{"compound": "Li2CuP", "space_group": "F-43m", "method": "r²SCAN+rVV10, at 300 K with vibrations", "vibrationally corrected r²SCAN volume at room temperature [Å3/atom]": 12.08, "measured": "Li2CuP (P-3m1): volume 13.68 Å³/atom (diffraction)"}